Computed values

Compound  Symmetry  System  Functional  Remark  Result  measured
Ba2GaSbO6  Fm-3m  -  r²SCAN+D3(BJ)  -  CBM effective mass 0.18 m_e  -
Hg2SSe  P3m1  -  Stillinger-Weber (force field)  -  B_0 59 GPa  -
Eu2CuZn  R3m  -  HSE06+D3(BJ)  -  computed band gap E_g 0.00 eV  -
PdCu2  I4/mmm  -  optB88-vdW  -  computed band gap E_g 0.00 eV  -
V3Ru  Pm-3n  constrained to the V3Co lattice  DFT-PBEsol  -  electron-phonon coupling parameter 0.481; 300 K electron mean free path 3.898 nm  -
GdPd2In  Fm-3m  biaxial ε_∥ = +2%, (001) plane  DFT-r2SCAN  -  cell volume per atom 19.9 A^3/atom  unstrained GdPd2In (Fm-3m): volume 19.27 Å³/atom (diffraction)
PdAuSn4  P4/mmm  -  MS-B86bl  -  cell volume per atom 23.8 A^3/atom  -
MgGeN2  R-3m  +1% [11-20] uniaxial strain  PBEsol+D3  -  computed minimum vertical band gap 2.799 eV  MgGeN2 (Pna21): band gap 4.28 eV (film, optical transmittance)
Al4P3As  Amm2  -  PET-OMat-S (machine-learned potential)  -  cell volume per atom 21.5 A^3/atom  -
IrN2  P21/c  +2.4% biaxial strain in the (010) plane, other dimensions held  DFT-r2SCAN  -  E(ε) − E(0) 29.53 meV/atom; average in-plane stress (tensile positive) 20.18 GPa  -
Mo3AlGa2Sb3  Fmm2  biaxial ε_∥ = -1.6%, (100) plane  r²SCAN+SOC  -  cell volume per atom 16.7 A^3/atom  -
rutile SnO2  P42/mnm  -0.8% [110] uniaxial strain  PET-OMat-S (machine-learned potential)  -  cell volume per atom 12.6 A^3/atom  unstrained SnO2 (P42/mnm): volume 11.91 Å³/atom (diffraction)
SrZrO3  Pnma  -  DFT-r2SCAN  -  total (electronic + ionic) dielectric constant 35.5  static permittivity 30 (perovskite, ceramic)
TiRhAg2  I4/mmm  under an applied pressure of 4.5 GPa  DFT-r2SCAN  -  volume change -2.621 %  -
Ti2Ge  I4/mmm  -  DFT-PBEsol  -  basal-plane ρλ 28.87 10⁻¹⁶ Ω m²; out-of-plane (c-axis) ρλ product 14.47 10⁻¹⁶ Ω m²  -
AgSeF6  Fm-3m  -  MS1  -  near-Fermi-level density of states (DOS, window half-width ≈ 0.2 eV) 0.150 states/eV per atom  -
YTi2Rh3  P4/mmm  -  DFT-HSE06  -  lowest optical phonon frequency at Γ (imaginary shown as negative) 72.86 cm-1  -
SrPtP2  P2/m  -  DFT-PBEsol  -  mean bond length between the P site and its 3 nearest neighbours 2.337 Å  -
BaAu3Ag2  P6/mmm  -  DFT-PBEsol  -  single-crystal elastic constant C33 156.7 GPa; single-crystal elastic constant C44 26.49 GPa; Poisson's ratio (Voigt–Reuss–Hill average) 0.362; longitudinal sound velocity v_l (polycrystalline) 3.262 km s⁻¹; speed of sound (shear waves, polycrystal) 1.518 km s⁻¹; θ_D from the mean sound velocity 183.5 K  -
SrCaHgF6  Imm2  -  DFT-r2SCAN  -  total (electronic + ionic) dielectric constant 8.4  -
Lu2IrNi3  R-3m  constrained to the Sc2IrNi3 lattice  DFT-PBEsol  without LO-TO splitting  maximum zone-center phonon frequency (no LO-TO splitting) 341 cm-1  -
Ta2CoAl3  R-3m  under an applied pressure of 7.5 GPa  MACE-MPA-0 (machine-learned potential)  -  cell volume per atom 14.3 A^3/atom  -
WRuN2  P3m1  -  MS-PBEl  -  near-Fermi-level density of states (DOS, window half-width ≈ 0.2 eV) 0.573 states/eV per atom; average electron speed at the Fermi level 3.721 10⁵ m/s; intraband plasma frequency ω_p (isotropic average) 4.706 eV; basal-plane Drude plasma energy ħω_p 4.530 eV; c-axis Drude plasma frequency 5.040 eV; mean ρ_0 × λ over crystal directions 9.809 10⁻¹⁶ Ω m²  -
GaAl3B2As6  P3m1  -  DFT-PBEsol  -  cell volume per atom 19.7 A^3/atom  -